trigonal AlGaBP3 (space group P3m1), -0.75% equibiaxial strain in (0001)
functional: GW (G0W0 from HSE06)
computed min. direct gap: 2.316 eV

Ge2Si (space group Imm2)
functional: optB88-vdW
computed min. direct gap: 0.497 eV

In2Ga2AlSb5 (space group I-4m2)
functional: sX-LDA
computed min. direct gap: 0.331 eV

tetragonal PtCa3O4 (space group I4/mmm)
functional: HSE
computed min. direct gap: 3.961 eV

cubic RhTiAs (space group F-43m)
functional: B1WC
computed min. direct gap: 2.460 eV

cubic Ca4NaB3N6 (space group Im-3m)
functional: HSE
computed min. direct gap: 3.879 eV

AlRhF6 (space group R-3)
functional: r²SCAN
computed min. direct gap: 2.484 eV

tetragonal GeSi3 (space group P-4m2), at 3 GPa
functional: GW (G0W0 from PBE)
computed min. direct gap: 1.061 eV

monoclinic PbInI2Br (space group Cm)
functional: B1WC
computed min. direct gap: 2.299 eV

orthorhombic Al5AsSb4 (space group Imm2), at 2 GPa
functional: PBEsol+D3(BJ)
computed min. direct gap: 0.863 eV

monoclinic HfTl2Br6 (space group C2/m)
functional: r²SCAN
computed min. direct gap: 3.433 eV

Sr3PCl3 (space group Pm-3m)
functional: HSE
computed min. direct gap: 2.396 eV

tetragonal Nb2YLaO8 (space group I-4)
functional: HSE
computed min. direct gap: 5.712 eV

rhombohedral GaSbO3 (space group R3m)
functional: M06-HF
computed min. direct gap: 11.02 eV

rhombohedral In2ScYN4 (space group R-3m)
functional: optB88-vdW
computed min. direct gap: 2.023 eV

monoclinic AlLuO3 (space group P2_1/m)
functional: HSE
computed min. direct gap: 6.029 eV

SnSi5 (space group Imm2)
functional: HSE
computed min. direct gap: 1.129 eV

tetragonal GeSi4C5 (space group I-4m2)
functional: GGA-PBEsol
computed min. direct gap: 1.468 eV

Cs2PbSb2 (space group Ibam)
functional: HISS
computed min. direct gap: 1.176 eV

tetragonal Hf2N2O (space group I4/mmm)
functional: HSE12s
computed min. direct gap: 3.478 eV

TiGeO4 (space group I-4m2), -2.4% biaxial strain in the (110) plane
functional: HSE
computed min. direct gap: 4.281 eV
ΔE vs. the undeformed cell: 11.51 meV/atom
mean in-plane normal stress in the tension-positive convention: -7.137 GPa

monoclinic PbSnZn2Mg2O8 (space group C2/m)
functional: HSE
computed min. direct gap: 2.962 eV

BaCu2O2 (space group I41/amd), at 6 GPa
functional: B3LYP
computed min. direct gap: 3.246 eV

orthorhombic CdP2, +2.4% equibiaxial strain in (001)
functional: HSE
computed min. direct gap: 2.465 eV
ΔE vs. the undeformed cell: 8.662 meV/atom
mean in-plane normal stress in the tension-positive convention: 2.417 GPa
experiment: unstrained CdP2 (P43212): band gap 2.02 eV (single crystal, 293 K)

trigonal NaCsSeF6 (space group P312), -2% equibiaxial strain in (0001)
functional: HSE
computed min. direct gap: 5.918 eV

hexagonal NbRbS2 (space group P-6m2)
functional: GW (G0W0 from HSE06)
computed min. direct gap: 1.731 eV

rhombohedral Cd7S6Se (space group R3m)
functional: r2SCAN+D3(BJ)
computed min. direct gap: 1.212 eV

orthorhombic SnSiO4 (space group P222_1)
functional: AM05
computed min. direct gap: 2.983 eV

orthorhombic Sc2S2Te (space group Immm), (100) plane strained biaxially by +4.5%, remaining dimensions unchanged
functional: M08-HX
computed min. direct gap: 4.689 eV

trigonal Mo2AlInO8 (space group P-3m1)
functional: HSE
computed min. direct gap: 4.179 eV

RbTlIn2Cl4 (space group P2/m), +3.6% biaxial strain in the (010) plane, other dimensions held
functional: HSE
computed min. direct gap: 3.141 eV

ScSbO4 (space group Cmmm)
functional: HSE
computed min. direct gap: 3.407 eV